1. TiV$_{2}$O$_{7}$ in Cmmm: r2SCAN+U (remark: without LO-TO splitting) highest optical phonon frequency at Γ 1037 cm-1
2. HfBi in P213: HSE06, intrinsic part, bands filled at 300 K HSE06 SHC -775 ħ/e S/cm, SHC for spin along the spin-current direction (HSE06) 146 ħ/e S/cm
3. B$_{2}$O$_{3}$ in Aea2: HSE06 hybrid DFT cell volume per atom 7.3 Å³ per atom [expt.: B2O3 (P3121): volume = 9.05 Å³/atom (diffraction)]
4. Ni6Zn in R-3: phonons alone in PBEsol, with the spins held in order, at 300 K phonon contribution to the electrical resistivity at 300 K 3.89 μΩ-cm, electron MFP for e-ph scattering ℓ$_{e}$-ph(300 K) 43.6 nm
5. MgTiF$_{6}$ in R$\bar{3}$: r2SCAN meta-GGA enthalpy of formation -3.79 eV atom⁻¹
6. Ti2MoC2N in R-3m: linear response in r2SCAN total EPC strength 0.47
7. Hg3Te2I2 in C2, (10-1) surface: r2SCAN+rVV10 surface energy per unit area 0.27 J m⁻²
8. Nb$_{12}$Sn$_{2}$GeSb in Fm$\bar{3}$: r2SCAN meta-GGA cell volume per atom 18.2 Å³ per atom